Computed values

formula  symmetry  method  remark  atomic volume [Å³ per atom]  expt.
HfTi2VO8  P2  GGA-PBEsol  -  11.8  -
hexagonal SnNi3  P63/mmc  GGA-PBEsol  -  12.4  volume 12.89 Å³/atom (diffraction)
CdZn2SeTe2  P3m1  Stillinger-Weber (force field)  -  28.0  -
monoclinic CuAu4  C2/m  EAM (force field)  -  15.6  -
wurtzite SiGe  P63mc  Tersoff (force field)  -  21.3  -
W2MoS5Se  Cm  r²SCAN+D3(BJ)  -  18.4  -
Sc3In2N5  C2/m  GGA-PBEsol  -  11.7  -
orthorhombic ordered In0.5Ga0.5P0.5Sb0.5  Pmc21  r2SCAN meta-GGA  -  27.1  -
orthorhombic ordered In0.2Ga0.6Al0.2As  Imm2  PET-MAD-S 1.6 (machine-learned potential)  -  23.9  -
zinc-blende scandium nitride  -  DFT-LDA  -  13.9  ScN (Fm-3m): volume 11.39 Å³/atom (diffraction)
tetragonal SnPb2Se2Te  I4mm  MACE-MPA-0 (machine-learned potential)  -  31.3  -
β-cristobalite SiO2  I-42d  PET-OMAD-S (machine-learned potential)  -  15.2  SiO2 (P3221): volume 12.56 Å³/atom (diffraction)
monoclinic ordered Zn0.2Cd0.8Se  Cm  GGA-PBE  -  28.5  -
monoclinic ordered Hf0.5Zr0.5MoS4  Pm  GFN1-xTB (tight binding)  doubtful: it relaxed to a cell whose proportions differ from the given one's by over 8%  19.4  -
Ca4Bi2O  I4/mmm  GGA-PBEsol  -  25.8  -
hcp hafnium  -  PET-OMat-S (machine-learned potential)  -  22.4  volume 22.35 Å³/atom (diffraction)
rock-salt NaCl  Fm-3m  GGA-PBEsol  -  22.5  volume 22.42 Å³/atom (295 K, diffraction)
monoclinic HfAgRbTe3  P21/m  GGA-PBE  -  33.6  volume 31.51 Å³/atom (diffraction)
monoclinic ordered SnSe0.25S0.75  Pm  rev-vdW-DF2  -  25.3  -
tetragonal Ti4CN3  P4/mmm  PET-OMat-S (machine-learned potential)  -  9.8  -
rock-salt calcium oxide  -  MACE-MPA-0 (machine-learned potential)  -  14.1  volume 13.91 Å³/atom (diffraction)
Mo2TeS3  Cm  PET-OMAD-S+D3(BJ) (machine-learned potential)  -  18.0  -
tetragonal RbO3 (rubidium ozonide)  I4/mcm  SevenNet-l3i5 (machine-learned potential)  -  20.0  -
baddeleyite-type titanium dioxide  -  GGA-PBEsol  -  9.6  volume 8.68 Å³/atom (diffraction)
InAl2As3  P3m1  PET-OMat-S (machine-learned potential)  -  25.4  -
VSn2  Fddd  GGA-PBE  -  20.5  volume 20.24 Å³/atom (diffraction)
tetragonal RuWN  P4/nmm  PET-OMat-S (machine-learned potential)  -  11.6  -
cubic ordered Cs0.25K0.75F  Pm-3m  PET-MAD-S 1.6 (machine-learned potential)  -  21.4  -
rhombohedral ordered Ga0.5Al0.5P  R3m  GGA-PBEsol  -  20.3  -
BaSnF4  P4/nmm  PBE+D3(BJ)  -  17.4  -
trigonal TiSiC2  P3m1  PET-OMat-S (machine-learned potential)  -  11.9  -
pyrite-type platinum diantimonide  -  PET-OMat-S (machine-learned potential)  -  23.4  volume 22.28 Å³/atom (diffraction)